First-principles data

(1 1 0)-oriented orthorhombic aluminum tetraoxycarbide surface (Cmc2₁), 9.6 Å film by WC => VBM depth below vacuum 4.16 eV
monoclinic SrCaTa₂N₂O₄ (Pm) by LAK (remark: doubtful: it includes the strain energy of another functional's geometry) => E_form -2.71 eV atom⁻¹
AuAg3In8 (Pm-3m), (111) surface, 3.8 Å film by r2SCAN meta-GGA => γ_surf 0.55 J m⁻²
FePt (C2/m), (100) surface, 17.3 Å film by r2SCAN meta-GGA => magnetization M 1.78 μB per atom
(1 1 0)-oriented tetragonal In₂GeSTe₂ surface (I4mm), 11.8 Å film by HISS (remark: doubtful: it includes the strain energy of another functional's geometry) => γ_surf 0.03 J m⁻²
Hf₂TlC MAX phase, substitutional nitrogen impurity at the carbon site, 1 in 8 by HSE03 => average DOS within approximately ±0.4 eV of the Fermi level 0.222 states/eV per atom
rhombohedral SnGe₃Se₃Te (R3m) by DFT (PBEsol) => volume 24.0 Å^3/atom
rhombohedral SnZrO₃ (R-3), nanosheet, 1 layer by rVV10 (remark: doubtful) => conduction-band effective mass 1.82 m_0
tetragonal Nb₃ZnIn₂ (P4/mmm) by PET-OMat-S (machine-learned potential) => volume 18.6 Å^3/atom
ZnGa2S2Te2 (P1), neutral Zn vacancy, 35-atom cell by HSE06 hybrid DFT => calculated largest E_g near the Fermi energy 1.159 eV, calculated gap between the highest occupied and lowest unoccupied levels 1.009 eV
rhombohedral Ti₃CrN₄ (R-3m) by r2SCAN meta-GGA => lowest zone-centre optic mode frequency (negative when imaginary) 162.7 cm^-1
tetragonal Yb₂CdS₄ (I4₁/amd), substitutional silver impurity at the cadmium site, 1 in 4 by HSE06 hybrid DFT => substitution energy E_sub 2.37 eV
alpha-ruthenium(III) iodide (R-3), nanosheet, 3 layers by optB88-vdW => workfunction 5.47 eV
monoclinic Nb₅W₂Mo₅ (C2/m), substitutional tantalum impurity at the niobium site (next to 6 Mo, 6 Nb and 2 W), 1 in 15 by HSE06 hybrid DFT => average DOS within approximately ±0.4 eV of the Fermi level 0.495 states/eV per atom
(0 1 0)-oriented monoclinic lutetium pyrosilicate surface (P2₁/c), 5.3 Å film by HSE06 hybrid DFT => calculated bandgap energy 5.10 eV; vs experiment: bulk Lu2Si2O7 (C2/m): optical gap 7.15 eV (10 K, exciton peak in synchrotron VUV luminescence excitation)
orthorhombic Ba₂F₅ (Ibam), substitutional selenium impurity at the fluorine site (site 2 of 3), 1 in 20 by vdW-DF2 (remark: doubtful: it includes the strain energy of another functional's geometry) => substitution energy E_sub -1.75 eV
KBiO3 (Pn-3), neutral K vacancy (3-fold site), 60-atom cell, from the pure elements by HSE06 hybrid DFT (remark: doubtful: it includes the strain energy of another functional's geometry) => defect formation enthalpy ΔH_f 5.33 eV
(1 0 0)-oriented orthorhombic CoPTe surface (Pca2₁), 5.8 Å film by mBEEF => VBM depth below vacuum 5.09 eV
tetragonal Pt₃Al (P4/mbm) by DFT (PBEsol) => average DOS within approximately ±0.4 eV of the Fermi level 0.536 states/eV per atom
Ti6CN5 (P-3m1), B substituting for N (site 3 of 3), 1 in 20 by GAM => average DOS within approximately ±0.4 eV of the Fermi level 0.394 states/eV per atom
TaCo₂Ni, (0001)-oriented film, about 12 Å thick (on the ordered crystal's own axes), with Ir for the outermost Co by HSE06 hybrid DFT => average DOS within approximately ±0.2 eV of the Fermi level 0.299 states/eV per atom, spin polarization P close to the Fermi level 0.24 %, largest local magnetic moment (spin contribution) 1.337 μ_B
(1 0 0)-oriented monoclinic Ba₂CaB₂S₆ surface (C2/m), 5.0 Å film by HSE06 hybrid DFT => calculated bandgap energy 3.35 eV
tetragonal Hf₂Ti₇MnNb₂N₁₂ (I4mm), middle pair by DFT (PBEsol) => average DOS within approximately ±0.4 eV of the Fermi level 0.426 states/eV per atom, spin polarization P close to the Fermi level -1.59 %, M_tot per cell 6.128 μ_B, largest local magnetic moment (spin contribution) 2.937 μ_B, pair interaction energy E_int (negative values indicate attraction) -0.505 eV
Be2Zn3SSe4 (Cm), (010) surface, 5.7 Å film by HISS => calculated minimum direct band gap 3.716 eV
orthorhombic ScHfZr₂ (Pnma) by DFT (PBEsol) (remark: without LO-TO splitting) => highest Γ-point phonon frequency 218 cm^-1
tetragonal Nb₂IrRh (P4/mmm), neutral rhodium-on-iridium antisite, 32-atom cell, from the pure elements by DFT (PBEsol) => defect formation enthalpy ΔH_f 0.22 eV
rhombohedral Nb₃W (R-3m) by HSE06 hybrid DFT (remark: doubtful: it includes the strain energy of another functional's geometry) => E_form -0.01 eV atom⁻¹
tetragonal CrPt₃ (I4/mmm), neutral interstitial oxygen atom, 32-atom cell by PBEsol+DMFT => largest screened d-shell local moment in the paramagnetic phase 3.118 μ_B, max. instantaneous d moment 3.458 μ_B
monoclinic ZrNi₃Ge₂Si₂ (Pm), neutral germanium vacancy (10-fold site), 32-atom cell by DFT (PBEsol) => average DOS within approximately ±0.4 eV of the Fermi level 0.429 states/eV per atom
trigonal Mg₆Pt₂Ag (P-3m1) by PET-MAD-S 1.6 (machine-learned potential) => volume 17.6 Å^3/atom
(1 0 0)-oriented tetragonal YMn₂Si₂ surface (I4/mmm), 3.8 Å film by HSE06 hybrid DFT (remark: doubtful: it includes the strain energy of another functional's geometry) => γ_surf 1.63 J m⁻²
(1 0 0)-oriented tetragonal FeRhCo₂ surface (I-4m2), 3.6 Å film by DFT (PBEsol) => workfunction 4.74 eV